Computed values

According to rVV10, WTe2 in Pmn21 has a calculated band gap of 0.00 eV. Experiment gives WTe2 (1T' monolayer, Pmn21) a band gap of 0.06 eV (monolayer, film, doped, ARPES).

According to TPSS, BaSrHf2O6 in P4/mmm (P = 10 GPa) has a calculated smallest direct gap of 4.059 eV.

At the PBE level, a sheet of HfZrVSe6 shows a mean distance to the nearest neighbour of 2.589 Å, a height between the outermost atoms of 3.161 Å, a lattice constant a of 6.334 Å and a mean distance from the V site to its 6 nearest neighbours of 2.564 Å.

At the MACE-MPA-0 (machine-learned potential) level, CaZrRh6Si4 in P6/mmm shows a volume of 16.0 Å³/atom.